| compound | space group | system | method | volume [Å³ per atom] | measured |
|---|---|---|---|---|---|
| cubic MgZr3 | Pm-3n | - | PBEsol | 21.9 | - |
| tetragonal HgRb2F4 | I4/mmm | P = 1 GPa | AM05 | 19.8 | - |
| trigonal TaSi2C3 | P3m1 | -0.5% equibiaxial strain in (11-20) | MACE-MPA-0 (machine-learned potential) | 11.8 | - |
| Nb2VN3 | P-6m2 | at 16 GPa | LDA | 9.4 | - |
| orthorhombic ordered Mg0.75Zn0.25O | Cmmm | -0.8% uniaxial deformation along [010] | PET-OMat-S (machine-learned potential) | 9.8 | - |
| cubic BiTe | Fm-3m | - | LDA | 32.4 | volume = 33.85 Å³/atom (diffraction) |
| Ga3PAs2 | Imm2 | - | PBEsol | 21.8 | - |
| orthorhombic Al6GaPAs6 | Imm2 | - | PBE | 23.2 | - |
| trigonal ordered In0.5Sc0.5N | P3m1 | +2% uniaxial deformation along [1-100] | MACE-MPA-0+D3(BJ) (machine-learned potential) | 14.9 | - |
| hexagonal MgCo4Ge | P-6m2 | - | PBE | 12.2 | - |
| hexagonal AlGaIn2Se6 | P-6m2 | - | vdW-DF-C09 | 24.8 | - |
| rhombohedral ordered Mg0.5Zn0.5O | R3m | +1% equibiaxial strain in (10-10) | rigid-ion Morse (force field) | 12.0 | - |
| trigonal GeSi5C6 | P3m1 | +1.5% uniaxial deformation along [11-20] | LDA | 10.6 | - |
| cubic TiSrO3 | Pm-3m | - | PBE | 12.2 | volume = 11.91 Å³/atom (diffraction) |
| rhombohedral WHfCu2O6 | R-3 | - | PBEsol | 11.1 | - |
| MgCdTe2 | I-42d | +2% uniaxial strain along [001] | PBE | 35.5 | - |